DFT results

Compound	Space group	System	Theory	Remark	Result	observed
wolframite-type scandium orthoniobate	-	+1% [001] uniaxial strain	r2SCAN+SOC	-	theoretical minimum direct energy gap 4.001 eV	ScNbO4 (P2/c): optical gap 4.8 eV (from a fit with excitons, not a Tauc plot, at room temperature, by diffuse reflectance, on a powder)
Sc$_2$ZrPdCu$_2$Al$_3$	Amm2	-	vdW-DF3-opt2	-	DOS within ~0.2 eV of E$_F$ 0.633 states/eV per atom	-
LiHfPtIn	F-43m	-	HSE06	-	theoretical minimum direct energy gap 2.314 eV; m$_h$* (harmonic average over directions) 0.509 mₑ; Voigt–Reuss–Hill shear modulus 78.75 GPa; Hill-averaged Young's modulus 198.9 GPa; C$_{11}$ 203.2 GPa; C$_{12}$ 108.4 GPa	-
Nb$_2$W$_3$Mo$_4$	P$\bar{3}$m1	(0001) in-plane biaxial strain of -0.5%	r2SCAN	without LO-TO splitting	highest Γ-point phonon frequency 258 1/cm	-
wurtzite zinc monosulfide	-	at p = 2 GPa	PET-OMat-S (machine-learned potential)	-	average volume per atom 19.7 Å³/atom	ZnS (P63mc) at ambient pressure: volume 19.81 Å³/atom (diffraction)
Pb$_2$SnSTe$_2$	P3m1	(0001) in-plane biaxial strain of +0.8%	vdW-DF3-opt2	-	average volume per atom 31.0 Å³/atom	-
YGaN$_2$	P$\bar{4}$m2	-	r2SCAN	-	lattice parameter a 3.474 Å; c-axis lattice parameter 4.857 Å; mass density 5.289 g/cm³; average nearest-neighbour interatomic distance 2.073 Å; shortest bond length from Ga to its first coordination sphere 2.023 Å; distance from gallium to the furthest atom in its first coordination sphere 2.023 Å	-
PbHg2MgTe2S2	C2	-	PBEsol	-	theoretical E$_{gap}$ 1.12 eV	-